Simulation summary

HSE gives PbSb2O6-type calcium metaantimonate a formation enthalpy of -1.91 eV atom⁻¹. r²SCAN gives rubidium hexafluorohafnate (Fm-3m) a ρ of 4.52 g cm⁻³, a signed distance to the hull of all other phases (positive above) of 51 meV atom⁻¹ and an E_coh per atom of 5.11 eV atom⁻¹. RPBE gives Cr5B3 (I4/mcm) (compare: mixture) a V_0 (RPBE) of 9.34 A^3/atom and a RPBE formation energy of -0.401 eV atom⁻¹. Measurements on it find a volume of 9.91 Å³/atom (diffraction) and a formation enthalpy of -248.9 kJ/mol, or -0.3225 eV/atom (tetragonal, 298 K). GGA-PBEsol gives tetragonal germanium phosphide (I4mm) an electron–phonon coupling constant times mean square phonon energy of 218 meV² and an ω_log of 21.3 meV. r2SCAN+U predicts that RbLi2FeF6 (R-3) has a volume of 13.5 A^3/atom. r2SCAN+rVV10 predicts that RbSbSe2 (P-1) has a formation enthalpy of -0.80 eV atom⁻¹. the Wannier-Mott model (on r2SCAN's masses and permittivity) gives Na3BiO4 (P2/c) a Wannier-Mott exciton radius of 5.2 Å and an E_b (Wannier-Mott) of 0.380 eV. r2SCAN, harmonic predicts that BaIn2Al2 (I4/mmm) has a lowest Γ-point optical phonon frequency (r2SCAN, negative if imaginary) of 64 cm^-1, a highest Γ-point phonon frequency without LO-TO splitting (r2SCAN) of 346 cm^-1, a softest cell-doubling zone-boundary phonon in r2SCAN (imaginary frequencies given as negative) of 58 cm^-1, a max. imag. phonon freq. (r2SCAN, listed as negative, 0 if none) of 0 cm^-1, a highest lattice vibrational frequency from the r2SCAN meta-GGA of 346 cm^-1 and a mode-averaged phonon frequency ω_avg from the r2SCAN meta-GGA of 143 cm^-1.